Computed values

- AlCoCuPt (Pmmm, orthorhombic), at 9 GPa: PBE magnetic moment per atom 0.23 μB per atom
- O4TiW (P-4m2, tetragonal): PBE magnetic moment per atom 0.07 μB per atom
- Cl6MnSi (R3, rhombohedral): rev-vdW-DF2 magnetic moment per atom 0.62 μB per atom
- CdIMnP (Cm, monoclinic), +2% biaxial strain in the (001) plane, other dimensions held: LDA magnetic moment per atom 0.00 μB per atom
- rhombohedral LaFeO3 (R-3c), spins ferromagnetic: LDA magnetic moment per atom 0.60 μB per atom [expt.: LaFeO3 (orthorhombic perovskite, Pnma): saturation moment per atom 0.0088 μB (single crystal, in a saturating field, weak ferromagnetic moment of canted antiferromagnet)]
- Mn3AlC (Pm-3m): RPBE magnetic moment per atom 0.83 μB per atom [expt.: saturation moment per atom 0.726 μB (powder, 77 K, Faraday balance)]
- rhombohedral Co17Th2, +1.5% uniaxial strain along [11-20]: PBEsol magnetic moment per atom 1.21 μB per atom [expt.: unstrained Co17Th2 (Th2Zn17 type, R-3m): saturation moment per atom 1.27 μB (0 K)]
- La2RuAlO6 (P4/mmm): HSE06 magnetic moment per atom 0.10 μB per atom
- HfTiN2 (P-6m2): LDA magnetic moment per atom 0.00 μB per atom
- I2Mn (C2/m, monoclinic), +1.6% uniaxial strain along [010]: SCAN magnetic moment per atom 0.00 μB per atom
- HfO8Ti2W (P-4m2, tetragonal), +3% biaxial strain in the (110) plane: PBEsol magnetic moment per atom 0.12 μB per atom
- CoIn2O6Ti (P-6m2, hexagonal): LDA magnetic moment per atom 0.09 μB per atom